Calculated properties

## LiLa2FeO6 (R-3), Ir substituting for Fe, 1 in 4
r2SCAN meta-GGA results
remark: not the ground state
substitutional energy: 2.16 eV

## Mn2CoB2 (Cmmm)
r2SCAN meta-GGA results
cell length a: 2.936 angstrom
b-axis lattice constant: 10.56 angstrom
unit-cell parameter c: 2.960 angstrom

## MgRuIn2 (Cmcm)
HSE06 hybrid DFT results
mean density of states in a window of roughly ±0.4 eV centred on EF: 0.261 states/eV per atom

## Mg2LaTaN4 (Pmn2_1), arsenic dopant on a nitrogen site (site 1 of 3), 1 in 16
DFT (PBEsol) results
computed max. energy gap near EF: 2.102 eV
computed electronic gap between occupied and empty levels: 2.102 eV

## LaAuO (101) (P4/nmm), 7.0 Å film
AM05 results
ionization energy: 3.65 eV

## Ir2Si (100) (Pnma), 5.3 Å film
DFT (PBEsol) results
remark: doubtful
mean density of states in a window of roughly ±0.2 eV centred on EF: 0.899 states/eV per atom

## Al3PAs2 (100) (I-4m2), 4.0 Å film
BLYP results
remark: doubtful: it includes the strain energy of another functional's geometry
specific surface energy: 0.52 J/m^2

## Ti2PdS6 (P-1)
PET-OMAD-S+D3(BJ) (machine-learned potential) results
frequency of the lowest Γ-point optical mode (negative values denote imaginary frequencies): 86.67 cm-1

## Ga5AlN4As2 (Cm)
r²SCAN+rVV10 results
computed electronic gap between occupied and empty levels: 0.000 eV

## C14 TiCr2 (P63/mmc), (10-10) surface, 8.4 Å film
r2SCAN meta-GGA results
specific surface energy: 3.05 J/m^2

## SrGaSiH (P3m1)
PET-MAD-S 1.6 (machine-learned potential) results
V/N: 18.7 Å³ per atom
measured: volume = 19.00 Å³/atom (diffraction)

## SrSiO3 (Pm-3m), rhodium dopant on a strontium site, 1 in 8
TASK results
remark: doubtful
computed max. energy gap near EF: 3.152 eV

## Y2PtCu4Ga3 (P-4m2), zirconium dopant on an yttrium site, 1 in 8
HSE06 hybrid DFT results
substitutional energy: 0.84 eV

## Mg3ZnAl (C2/m)
PET-OMat-S (machine-learned potential) results
remark: without LO-TO splitting
maximum zone-center phonon frequency (no LO-TO splitting): 310 cm-1

## Pt2S3 (C2/m), P substituting for S (site 3 of 3), 1 in 18
GAM results
mean density of states in a window of roughly ±0.4 eV centred on EF: 0.232 states/eV per atom

## CsMgBr3 (10-10) (P6_3/mmc), 13.1 Å film
MS-PBEl results
conduction band minimum below the vacuum level: 0.99 eV